DFT results

According to r²SCAN, HfWN2 (space group P-6m2) (at 8 GPa) has an a of 2.920 Å, a cell parameter along the c axis of 5.730 Å, a volumetric mass density of 15.32 g/cc, a ⟨d$_{NN}$⟩ of 2.168 Å, a smallest first-neighbour distance of nitrogen of 2.121 Å and a volume change of -2.443 %.

At the r²SCAN+D3(BJ) level, NbS$_8$VW (space group Cm, #8) (at a pressure of 3 GPa) shows a theoretical band gap of 0.00 eV.

According to DFT-LDA, half-Heusler BiPtY (under biaxial strain of -3% in the (111) plane) has a strain energy per atom of 26.92 meV atom⁻¹ and an average in-plane stress (tensile positive) of -6.203 GPa.

At the MACE-MPA-0 (machine-learned potential) level, GdPt$_3$ (space group Pm$\bar{3}$m, #221) shows a polycrystalline shear modulus in the Voigt-Reuss-Hill approximation of 68.74 GPa, an isotropic Young's modulus in the Voigt–Reuss–Hill (VRH) scheme of 182.9 GPa, an elastic constant C$_{11}$ of 250.6 GPa, an elastic constant C$_{12}$ of 144.2 GPa, an elastic constant C$_{44}$ of 81.61 GPa and an isotropic Poisson ratio (VRH) of 0.330.

At the r²SCAN level, a sheet of PbSe (+1.2% biaxial strain in its plane) shows a VBM depth below vacuum of 4.76 eV.

According to DFT-LDA, W2SSe3 (space group Pmm2) (remark: doubtful: it includes the strain energy of another functional's geometry) has a total energy with respect to the Pmn21-ordered phase of 0.719 meV atom⁻¹.

At the DFT-LDA level, CdS$_2$Sn (space group R3m, #160) (+1.5% uniaxial strain parallel to [1$\bar{1}$00]) (remark: doubtful) shows an effective mass of electrons of 0.34 m_e.

At the GGA-PBEsol level, Cd$_4$Mg$_2$Se$_7$Zn (space group R3m, #160) shows an a of 4.228 Å, a cell parameter along the c axis of 72.61 Å, a volumetric mass density of 4.947 g/cc, a ⟨d$_{NN}$⟩ of 2.566 Å, a smallest first-neighbour distance of zinc of 2.442 Å and a longest Zn bond length in the first coordination shell of 2.534 Å.

According to PBE+U, CoCr$_3$Fe$_2$O$_8$ (space group Cm, #8) has a net magnetization of 0.07 μB/atom.

According to LAK, CrLiNaO$_4$ (space group Cmcm, #63) ([001], [100] shear strain component = +4.5%) (remark: doubtful) has a theoretical lowest direct bandgap of 2.453 eV.

At the WC level, Pb$_2$SSe (space group P4/mmm, #123) shows a theoretical lowest direct bandgap of 0.367 eV. In experiments on PbS0.5Se0.5 (alloy, Fm-3m), the band gap is 0.33 eV (300 K).

According to PBE+D3(BJ), CdGeS$_3$ (space group R3m, #160) has a ΔE$_f$ of -0.27 eV per atom.

According to PBE+U, ramsdellite MnO$_2$ (under biaxial strain of -1.5% in the (001) plane) has a net magnetization of 0.00 μB/atom.

According to GGA-PBE, TiPb2TaO6 (space group Pmm2) has a density of states within about 0.2 eV of the Fermi energy of 0.315 states/eV per atom.

At the PET-MAD-S 1.6+D3(BJ) (machine-learned potential) level, Sb$_4$Se$_3$Te$_3$ (space group Pmn2$_1$, #31) (under biaxial strain of -1% in the (010) plane) shows a cell volume per atom of 30.3 Å³/atom.

At the revPBE level, Ni2CoSn (space group F-43m) (remark: not the ground state) shows a ΔE$_f$ of 0.01 eV per atom.

According to GGA-PBE, MoO$_6$Sr$_2$Ti (space group I4/m, #87) (-4.5% axial strain along [100] at fixed cross-section) (remark: doubtful) has a net magnetization of 0.00 μB/atom.

According to r²SCAN, WMo2C3 (space group P-6m2) has a lowest zone-centre optic mode frequency (negative when imaginary) of 167.3 1/cm.

At the rev-vdW-DF2 level, As$_2$Pb$_4$S$_5$Te$_2$ (space group R$\bar{3}$m, #166) (remark: doubtful: the gap is so narrow that the bands may be inverted) shows a hole eff. mass (directional harmonic avg.) of 0.125 m_e.

According to PBE+rVV10L, NaNbSSe (space group P$\bar{6}$m2, #187) has an effective mass of electrons of 0.52 m_e.

At the PBE0@PBE level, BaCaHfO$_6$Zr (space group I$\bar{4}$, #82) (under biaxial strain of -0.5% in the (100) plane) shows a theoretical lowest direct bandgap of 6.418 eV.

According to PET-OMAD-S (machine-learned potential), marcasite FeS2 (space group Pnnm) (+2% biaxial strain in the (001) plane, other dimensions held) (remark: without LO-TO splitting) has a highest phonon wavenumber at q = 0 (without LO–TO splitting) of 431 1/cm. In the lab, unstrained FeS2 (Pnnm) shows a highest zone-centre phonon of 455 cm⁻¹ (Raman scattering).

At the r²SCAN level, half-Heusler NiSbSc (space group F$\bar{4}$3m, #216) shows a lowest zone-centre optic mode frequency (negative when imaginary) of 199.5 1/cm.

According to GGA-PBE, AlGaO$_6$Sc$_2$ (space group R3, #146) (under biaxial strain of +3.6% in the (0001) plane) has a cell volume per atom of 11.0 Å³/atom.